Simulation summary

When HfZrTiAlN (space group Amm2, #38) ((1,1) superlattice) is calculated with r2SCAN, the V/N is 16.0 Å³/atom.

We ran TASK on L21 FeCo₂Al and found that its net magnetization is 1.28 μB/atom. Experiment gives it a saturation moment per atom of 1.38 μB.

When dysprosium arsenate (DyAsO₄) (space group I4₁/amd, #141) is calculated with HSEsol, the highest spin moment of any atom is 4.942 μB.

We ran r2SCAN on CdHgS2 (space group P4/nmm) (4 + 4 superlattice) and found that its V/N is 20.8 Å³/atom.

When CoFeAl₄ (space group P4/mmm, #123) is calculated with r2SCAN (remark: doubtful), the ΔHf is -0.35 eV/atom.

We ran PBEsol on Pb2CdSnSe2S2 (space group Pm) (1 + 1 superlattice) and found that its ΔHf is -0.49 eV/atom.

We ran r2SCAN on tin antimonide (SnSb) (space group Pmma, #51) ((1,1) superlattice) and found that its volumetric mass density is 7.025 g cm⁻³, its mean distance to the closest neighbouring atom is 3.082 Å, its mean bond length at the Sn site for 6-fold coordination is 3.129 Å and its mean bond length at the Sb site for 6-fold coordination is 3.123 Å. In experiments on SnSb (phase not stated), the density is 6.94 g/cm³.

We ran rev-vdW-DF2 on Zr2Sn2S5Se2Te (space group P3m1) (4 + 4 superlattice) and found that its V/N is 24.6 Å³/atom.

We ran r2SCAN on VRu₂Zn (space group Fm3̄m, #225) (remark: doubtful: two programs disagree under PBEsol) and found that its real part of the complex refractive index at 589 nm is 5.696, its extinction coefficient k at 589 nm is 4.938 and its extinction coefficient k at 193 nm is 2.347.

When cubic inverse perovskite Ca₃GeO is calculated with SOGGA, the V/N is 20.4 Å³/atom. When it is measured, the volume is 21.14 Å³/atom (diffraction).

When TaNbAsP (space group Pm) (2 + 2 superlattice) is calculated with PBEsol, the V/N is 16.3 Å³/atom.

When La₂PdPtGe₄ (space group Amm2, #38) ((1,1) superlattice) is calculated with PBEsol, the V/N is 20.6 Å³/atom.

We ran MACE-MPA-0 (machine-learned potential) on TiIrRh (space group P2/c, #13) ((2,2) superlattice) and found that its ΔHf is -0.71 eV/atom.

When Hf₄AgHgN₂ (space group P3̄m1, #164) ((2,2) superlattice) is calculated with LDA+SOC (remark: doubtful: it includes the strain energy of another functional's geometry), the ΔHf is -1.18 eV/atom.

When TaTiCo6 (space group I4mm) (1 + 1 superlattice) is calculated with r2SCAN (remark: doubtful: it includes the strain energy of another functional's geometry), the ΔHf is -0.11 eV/atom.

We ran r2SCAN+D4 on a sheet of Mg2Ga2S5 (two layers, parallel, S over S) and found that its interlayer binding energy of the bilayer is 0.146 J/m2.

We ran PET-OMat-S (machine-learned potential) on HfNiAuSi2 (space group I-4m2) and found that its elastic stiffness c44 is 51.68 GPa, its frequency of the highest optical mode at Γ in the computed cell is 528.6 cm⁻¹, its Poisson's ratio from the Hill-averaged bulk and shear moduli is 0.376, its polycrystalline longitudinal elastic wave velocity vl is 4.466 km s⁻¹, its transverse acoustic velocity vT in polycrystalline form is 1.993 km s⁻¹ and its ΘD (elastic) is 269.9 K.

We ran PBEsol on SmAgPb (space group P6₃mc, #186) and found that its length of lattice vector a is 4.888 Å, its unit cell dimension c is 7.385 Å, its volumetric mass density is 10.11 g cm⁻³, its mean distance to the closest neighbouring atom is 2.982 Å and its mean bond length at the Sm site for 14-fold coordination is 3.423 Å.

We ran PBEsol on Ti₃Ge (space group Cmcm, #63) and found that its power reflection coefficient at 589 nm is 55.43 %, its real part of the complex refractive index at 589 nm is 3.190, its extinction coefficient k at 589 nm is 3.328, its real part of the complex refractive index at 193 nm is 1.598 and its extinction coefficient k at 193 nm is 2.697.

When Nb5RuGe2 (space group P-4m2) is calculated with MACE-MPA-0 (machine-learned potential), the ΔHf is -0.32 eV/atom.

We ran r2SCAN on Mg2Cd2CoCu3 (space group P4/mmm) (2 + 2 superlattice) (remark: doubtful) and found that its ΔHf is 0.06 eV/atom.

When Ta4WRu3 (space group P4/mmm) is calculated with PBEsol, the elastic stiffness c33 is 412.2 GPa, the elastic stiffness c44 is 93.94 GPa, the frequency of the highest optical mode at Γ in the computed cell is 203.3 cm⁻¹ and the Poisson's ratio from the Hill-averaged bulk and shear moduli is 0.383.

When TiCo₂Rh (space group P4/mmm, #123) is calculated with r2SCAN, the ΔHf is -0.27 eV/atom.

When BaCaSi4 (space group P6/mmm) (1 + 1 superlattice) is calculated with vdW-DF, the V/N is 24.3 Å³/atom.

When Rb₄ZnCdPbSn (space group Cm, #8) is calculated with HSE06, the ΔHf is -0.18 eV/atom.

When Pd2AgGa (space group P4/mmm) is calculated with PBEsol, the density of electronic states g(E) within roughly 0.4 eV on either side of the Fermi level is 0.291 states/eV per atom.

When cobalt monosilicide (CoSi) (space group Pnma, #62) is calculated with HSE12, the density of electronic states g(E) within roughly 0.4 eV on either side of the Fermi level is 0.167 states/eV per atom.

When hübnerite (manganese tungstate) is calculated with PBEsol (remark: not the ground state), the harmonic average of the effective mass of holes over crystal directions is 0.866 m_0 and the highest spin moment of any atom is 4.096 μB. As measured, it has an ordered moment of 4.42 μB (for Mn).

When VZnAl2 (space group I-4m2) is calculated with vdW-DF (remark: doubtful: it includes the strain energy of another functional's geometry), the ΔHf is -0.14 eV/atom.

We ran r2SCAN on ScNbCN (space group P6̄m2, #187) ((2,2) superlattice) and found that its ΔHf is -1.27 eV/atom.

When USbAsO6 (space group Cm) (1 + 1 superlattice) is calculated with rVV10 (remark: doubtful), the electron effective mass m* is 7.64 m_0.

We ran LDA on MgCdTe₂ (space group P4/mmm, #123) ((1,1) superlattice) and found that its density of electronic states g(E) within roughly 0.4 eV on either side of the Fermi level is 0.319 states/eV per atom.